Calculated properties

Within DFT (r2SCAN), cubic WMoMn$_{2}$ [No. 225] is found to have a bulk modulus B of 179 GPa.
rhombohedral Al$_{2}$O$_{3}$ [No. 166] was studied in DFT (r2SCAN), where its bulk modulus B equals 87 GPa. Experimentally, Al2O3 (phase not stated) has a bulk modulus of 250 GPa (298 K, adiabatic).
monoclinic CoIBr [No. 9] was studied in r2SCAN+U, where its bulk modulus B equals 8 GPa.
Within DFT (r2SCAN), Zr2Ni6Al5 [Pm-3] is found to have a bulk modulus B of 163 GPa.
rhombohedral MnCo$_{7}$Ga$_{3}$Al$_{3}$ [No. 146] was studied in DFT (r2SCAN), where its bulk modulus B equals 165 GPa.
rhombohedral MnInO$_{3}$ [No. 160] was studied in DFT (r2SCAN), where its bulk modulus B equals 190 GPa.
Within DFT (r2SCAN), cubic Ti$_{3}$Ni$_{8}$Zn$_{5}$ [No. 221] is found to have a bulk modulus B of 175 GPa.
Ru4GeAs3 [R3] was studied in DFT (r2SCAN), where its bulk modulus B equals 134 GPa.
Within DFT (r2SCAN), Li2B3O2N2F [Cmc21] is found to have a bulk modulus B of 192 GPa.
monoclinic Cu$_{2}$Co$_{3}$O$_{5}$ [No. 12] was studied in r2SCAN+U, where its bulk modulus B equals 169 GPa.
Within DFT (r2SCAN), Co4Rh3Pt [Fmm2] is found to have a bulk modulus B of 243 GPa.
rhombohedral ScPd$_{4}$Al$_{3}$ [No. 166] was studied in DFT (r2SCAN), where its bulk modulus B equals 150 GPa.
orthorhombic Lu$_{2}$FeCoC$_{2}$ [No. 47] was studied in DFT (PBEsol), where its bulk modulus B equals 150 GPa.
rhombohedral ZrOSe [No. 166] was studied in r2SCAN+rVV10, where its bulk modulus B equals 52 GPa.
Within DFT (r2SCAN), Ca4MgNiSi2 [I4/mcm] is found to have a bulk modulus B of 50 GPa.
FeCrO3 [C2/m] was studied in r2SCAN+U, where its bulk modulus B equals 166 GPa.
triclinic CuCd$_{3}$(O$_{2}$)$_{4}$ [No. 2] was studied in r2SCAN+U, where its bulk modulus B equals 128 GPa.
Nb4S5 [Cmc21] was studied in r2SCAN+rVV10, where its bulk modulus B equals 123 GPa.
Within DFT (r2SCAN), Ca2La4Ni3N6 [I4mm] is found to have a bulk modulus B of 112 GPa.
trigonal Mg$_{4}$Nb$_{2}$O$_{9}$ [No. 165] was studied in DFT (r2SCAN), where its bulk modulus B equals 160 GPa.
Within DFT (r2SCAN), Na2ZnGe [P63/mmc] is found to have a bulk modulus B of 31 GPa.
Within r2SCAN+D4, Bi2PoTe2 [R-3m] is found to have a bulk modulus B of 27 GPa.
Within DFT (r2SCAN), cubic CaTi$_{3}$O$_{6}$ [No. 206] is found to have a bulk modulus B of 162 GPa.
tetragonal CrB$_{2}$ [No. 141] was studied in DFT (r2SCAN), where its bulk modulus B equals 265 GPa. As measured, CrB2 (P6/mmm) has a bulk modulus of 228 GPa.